We ran LDA on ReWS₂Se₂ [P3m1] and found that its density of states within about 0.2 eV of the Fermi level is 0.482 states/eV per atom.

Measurements on Fe (Im-3m) find a shear modulus of 81.6 GPa (293 K, soft), a Young's modulus of 211.4 GPa (293 K, soft) and a C11 of 237 GPa (α, single crystal). When bcc elemental iron [Im-3m] is calculated with GGA-PBEsol, the density of states within about 0.2 eV of the Fermi level is 0.928 states/eV per atom, the mean Fermi velocity is 4.068 10⁵ m/s, the spin polarisation near the Fermi level is 47.64 %, the shear modulus (Hill average) is 99.84 GPa, the Young's modulus (Hill average) is 260.5 GPa and the elastic constant C11 is 320.6 GPa.

We ran LDA on Pt3Pd [Cmmm] and found that its density of states within about 0.2 eV of the Fermi level is 1.809 states/eV per atom.

We ran LDA on RuCoAl₂ [P4/mmm] and found that its density of states within about 0.2 eV of the Fermi level is 0.579 states/eV per atom and its mean Fermi velocity is 3.845 10⁵ m/s.

We ran BLYP on RhCu3 [Cmme] (at 2 GPa) and found that its density of states within about 0.2 eV of the Fermi level is 0.755 states/eV per atom.

We ran LDA on copper(I) gallium oxide [P3m1] and found that its density of states within about 0.2 eV of the Fermi level is 0.448 states/eV per atom, its mean Fermi velocity is 1.365 10⁵ m/s and its largest spin moment on one atom is 0.035 μB.

We ran GGA-PBE on PtNiSi₂ [Pmn2₁] ((001) in-plane biaxial strain of -1%) and found that its density of states within about 0.2 eV of the Fermi level is 0.282 states/eV per atom, its energy relative to the unstrained cell is 2.438 meV/atom and its mean in-plane stress, positive in tension is -2.806 GPa.

When MnFe2Ni5 [C222] (+2% biaxial strain in the (001) plane) is calculated with GGA-PBEsol, the density of states within about 0.2 eV of the Fermi level is 0.921 states/eV per atom, the spin polarisation near the Fermi level is -47.60 %, the largest spin moment on one atom is 3.049 μB, the energy relative to the unstrained cell is 9.917 meV/atom and the mean in-plane stress, positive in tension is 7.116 GPa.

In the lab, unstrained Ni (Fm-3m) shows an ordered moment of 0.6 μB (for Ni, reduced to saturation at 0 K). When hcp Ni [P63/mmc] (+1.6% uniaxial strain along [1-100], other dimensions held) is calculated with GGA-PBEsol, the density of states within about 0.2 eV of the Fermi level is 2.050 states/eV per atom, the spin polarisation near the Fermi level is -83.48 %, the largest spin moment on one atom is 0.648 μB, the energy relative to the unstrained cell is 2.894 meV/atom and the uniaxial stress, positive in tension is 5.565 GPa.

When Hf₂Ti₂NbN₅ [Cm] (uniaxial strain ∥ [001]: +2%) is calculated with LAK, the density of states within about 0.2 eV of the Fermi level is 0.298 states/eV per atom.

When MgZrH₃ [Cmcm] is calculated with GGA-PBEsol, the density of states within about 0.2 eV of the Fermi level is 0.266 states/eV per atom.

We ran rSCAN on CaZrPt4 [F-43m] and found that its density of states within about 0.2 eV of the Fermi level is 0.478 states/eV per atom.